DFT results

Compound, Space group, System, Theory, Calculated smallest valence-to-conduction band gap at the same k-point [eV], expt.
Sc2Ge2Se2S3, P3m1, -1% biaxial strain in the (0001) plane, PBEsol0, 1.997, -
SiGeO4, I-4m2, -, PBE, 3.690, -
Sr2HfZrO6, Pmm2, at 12 gigapascals, PBE0@PBE, 6.459, -
Ge2Ta2O7, Fd-3m, -, PBEsol, 2.285, -
GaAl5N6, P31m, -, PBE, 3.622, -
SnSi2O6, C2, -, mBJ, 5.611, -
GeSi3, P-6m2, ε_biax = +1.5% in the (11-20) plane, HSE06, 1.324, -
ZrS2, -, "sheet, +2% uniaxial strain along the shortest lattice vector", r2SCAN+rVV10, 1.898, -
GaScInN3, P3m1, -, HSE06, 2.675, -
CaHfS3, P3m1, -, PBE, 1.446, -
HgZnS2, R3m, "+3% equibiaxial strain in (0001), other strain components zero", LDA, 0.373, -
Ga6AlSb7, Imm2, ε_biax = -0.5% in the (001) plane, r2SCAN, 0.600, -
Pb2MgBr6, P-3m1, -, PBEsol, 2.788, -
InGaN2, R3m, uniaxial strain ∥ [0001]: +1%, GW (G0W0@PBE), 0.742, "In0.5Ga0.5N (alloy, wurtzite, P63mc): band gap 1.75 eV (film, 295 K, optical absorption)"
Li2TaAsO6, R3, +2.4% biaxial strain in the (0001) plane, GLLB-SC, 4.907, -
LiBeAs, P4/nmm, -, r2SCAN, 1.753, -